First-principles data

DFT (r2SCAN) gives tetragonal LaRu₂Si₂ in I4/mmm, tetragonal a crystallographic density D_x of 7.38 g/cm3, a decomposition energy ΔE_d (compound minus competing phases) of -106 meV atom⁻¹, an energy of cohesion of 6.12 eV/atom and an electronic density of states at the Fermi level N(E_F) of 0.37 per eV per atom.

hybrid DFT (HSE06) predicts that tetragonal NaLiCu₂Te₂ in P4/nmm, tetragonal has a formation energy of -0.7 eV/atom.

DFT (r2SCAN) predicts that alpha-NaHg has a net spin moment of 0.0 Bohr magnetons per atom.

DFT (r2SCAN) predicts that cubic Y₃Mg in Pm3̄m, cubic has a largest local moment of 0.42 Bohr magnetons, a volume magnetization μ_0M of 0.20 T, an absolute value of the spin polarization at E_F of 2 % and an energy by which FM order is favored over the best competing order of 10 meV per magnetic atom.

DFT (PBE) gives cubic CsVN₂ in Fd3̄m, cubic a volume of 18 Å3/atom.

DFT (r2SCAN) gives tetragonal SiHS in I4₁, tetragonal a crystallographic density D_x of 1.50 g/cm3, a decomposition energy ΔE_d (compound minus competing phases) of 41 meV atom⁻¹ and an energy of cohesion of 3.67 eV/atom.

DFT (r2SCAN) predicts that hexagonal UCuGa in P6₃mc, hexagonal has a formation energy of -0.2 eV/atom.

r2SCAN+U predicts that triclinic Co₄F₁₅ in P1, triclinic has a largest local moment of 3.11 Bohr magnetons, a volume magnetization μ_0M of 0.05 T and an energy by which FM order is favored over the best competing order of -21 meV per magnetic atom.

DFT (r2SCAN) gives rhombohedral W₃N₅H₃ in R3m, rhombohedral a net spin moment of 0.0 Bohr magnetons per atom.

As measured, MnI2 (CdI2 type, P-3m1) has a density of 4.984 g/cm³ (X-ray lattice constants). r2SCAN+U+rVV10 predicts that orthorhombic manganous iodide (MnI₂) in Pnma, orthorhombic has a crystallographic density D_x of 5.07 g/cm3 and a decomposition energy ΔE_d (compound minus competing phases) of 27 meV atom⁻¹.

r2SCAN+U+rVV10 predicts that monoclinic manganese(III) oxide hydroxide (MnO(OH)) in P2₁, monoclinic has a largest local moment of 3.40 Bohr magnetons, a volume magnetization μ_0M of 1.41 T and an energy by which FM order is favored over the best competing order of 7.6 meV per magnetic atom.

DFT (r2SCAN) predicts that hexagonal FeBe₃ in P6₃/mmc, hexagonal has a volume of 9 Å3/atom.

hybrid DFT (HSE06) predicts that K2NiF4-type dibarium stannate has a computed minimum direct band gap of 4.73 eV.

DFT (r2SCAN) gives monoclinic NiOsAs₄ in P2/m, monoclinic a net spin moment of 0.0 Bohr magnetons per atom.

DFT (r2SCAN) predicts that LiYS2 in Cm (no spin) has a volume of 21 Å3/atom.

r2SCAN+rVV10 gives rhombohedral Li₄NbSe₂Cl₃ in R3̄m, rhombohedral a formation energy of -1.8 eV/atom.

DFT (PBE) gives orthorhombic aluminium antimonate (AlSbO₄) in Pnc2, orthorhombic a net spin moment of 0.0 Bohr magnetons per atom.

Experiment gives SrSiN2 (P21/c) a volume of 13.81 Å³/atom (diffraction). DFT (r2SCAN) gives tetragonal SrSiN₂ in I4̄2d, tetragonal a volume of 13 Å3/atom.

hybrid DFT (HSE06) gives trigonal La₂AuO₂F₃ in P3̄m1, trigonal a computed minimum direct band gap of 4.13 eV and a crystallographic density D_x of 7.25 g/cm3.

DFT (r2SCAN) gives rhombohedral Ta₂GaC in R3m, rhombohedral a decomposition energy ΔE_d (compound minus competing phases) of -19 meV atom⁻¹ and an electronic density of states at the Fermi level N(E_F) of 0.34 per eV per atom.

r2SCAN+rVV10 gives cubic Cs₂NaCeI₆ in Fm3̄m, cubic a crystallographic density D_x of 4.25 g/cm3, a decomposition energy ΔE_d (compound minus competing phases) of 21 meV atom⁻¹ and an energy of cohesion of 3.25 eV/atom.

In experiments on Lu2V2O7 (Fd-3m), the Curie temperature is 73 K (pyrochlore). r2SCAN+U fit to orders, Monte Carlo gives pyrochlore Lu2V2O7 in Fd-3m (transition: Curie) a Curie temperature T_C by total-energy mapping of 60 K.

r2SCAN+rVV10 gives tetragonal LiBC₂N₄ in I4̄2d, tetragonal a net spin moment of 0.0 Bohr magnetons per atom.

DFT (PBE) predicts that hexagonal ScCo₅ in P6/mmm, hexagonal has a largest local moment of 1.61 Bohr magnetons, a volume magnetization μ_0M of 1.06 T, an absolute value of the spin polarization at E_F of 78 % and an energy by which FM order is favored over the best competing order of 74 meV per magnetic atom.

hybrid DFT (HSE06) gives monoclinic CuAs₂Cl in C2/m, monoclinic a computed minimum direct band gap of 1.37 eV.

r2SCAN+rVV10 predicts that orthorhombic MgMnS₂ in Pnnm, orthorhombic has a maximum altermagnetic spin splitting of 0.44 eV, an average altermagnetic spin splitting of 0.106 eV and an energy by which the lowest altermagnetic ordering is favored over its best non-AM competitor of 33.7 meV per magnetic atom.

DFT (r2SCAN) predicts that tetragonal rubidium perchlorate (RbClO₄) in I4₁/amd, tetragonal has a r2SCAN electronic dielectric constant of 2.21.

DFT (r2SCAN) predicts that orthorhombic plumbic oxide (PbO₂) in Pnma, orthorhombic has a net spin moment of 0.0 Bohr magnetons per atom.

r2SCAN+U gives orthorhombic Rb₁₀Li₄Fe₅O₂₀ in Cmc2₁, orthorhombic a crystallographic density D_x of 3.75 g/cm3 and a decomposition energy ΔE_d (compound minus competing phases) of 50 meV atom⁻¹.

r2SCAN+U gives NaLaNiRuO6 in Pc (element: Na) an average voltage for complete sodium deintercalation of 4.30 V.

r2SCAN+rVV10 gives rhombohedral Ag₂IrCl₆ in R3̄, rhombohedral a largest local moment of 0.42 Bohr magnetons, a volume magnetization μ_0M of 0.06 T, an absolute value of the spin polarization at E_F of 91 % and an energy by which FM order is favored over the best competing order of 12 meV per magnetic atom.

DFT (r2SCAN) gives CsInO2 in P4/nmm a volume of 20 Å3/atom.